First-principles data

Q: What does rev-vdW-DF2 give for boron nitride (P-6m2) ((0001) plane strained biaxially by +3%)?
A: The cell volume per atom is 9.4 A^3/atom.
Experimentally, unstrained BN (F-43m) has a volume of 5.91 Å³/atom (diffraction).

Q: What does PBE give for MgZnSe2 (P3m1)?
A: The electron effective mass m* is 0.13 m_0.

Task: estimate the MACE-MPA-0 (machine-learned potential) result for InAl2Sb3 (P3m1).
Answer: modulus of rigidity (Hill average) 21.52 GPa, Hill-averaged Young's modulus 55.91 GPa, second-order elastic constant C11 79.30 GPa, second-order elastic constant C12 31.21 GPa, second-order elastic constant C13 27.20 GPa and second-order elastic constant C33 88.22 GPa

Q: What does MACE-MPA-0 (machine-learned potential) give for Zn2PbAs (Pm) (remark: doubtful)?
A: The compression modulus is 48 GPa.

Task: estimate the MACE-MPA-0 (machine-learned potential) result for nickel germanide (P63/mmc).
Answer: modulus of rigidity (Hill average) 36.82 GPa, Hill-averaged Young's modulus 100.9 GPa and E − E(Pm-3m) -227.4 meV per atom

Task: estimate the PBEsol result for FeCo3 (Cmmm).
Answer: longest Fe bond length in the first coordination shell 2.481 angstrom

Task: estimate the HSE06@PBE result for MgH4As2O8 (P-1).
Answer: calculated energy gap 5.41 eV

Task: estimate the PBEsol result for orthorhombic barium titanate (+2% strain applied along the [010] axis).
Answer: cell volume per atom 13.0 A^3/atom
In the lab, unstrained BaTiO3 (Amm2) shows a volume of 12.87 Å³/atom (diffraction).

Q: What does PBEsol give for ScInO3 (R3c) ((10-10) plane strained biaxially by +1.5%)?
A: The electron effective mass m* is 0.39 m_0.

Q: What does MACE-MPA-0+D3(BJ) (machine-learned potential) give for ScSi2NbO8 (I-4m2)?
A: The modulus of rigidity (Hill average) is 90.87 GPa, the Hill-averaged Young's modulus is 238.3 GPa, the second-order elastic constant C11 is 367.7 GPa, the second-order elastic constant C12 is 78.83 GPa, the second-order elastic constant C13 is 143.7 GPa and the second-order elastic constant C33 is 452.5 GPa.

Q: What does PET-OMat-S (machine-learned potential) give for CoPtIr2Si4 (Pm)?
A: The compression modulus is 195 GPa.

Q: What does EAM (force field) give for CoAgCu2 (Pmm2) (-0.8% uniaxial strain along [001])?
A: The cell volume per atom is 13.3 A^3/atom.